r2SCAN0 gives Heusler SnTiCo2 a V/N of 14 Å³ per atom. Experimentally, it has a volume of 13.96 Å³/atom (diffraction).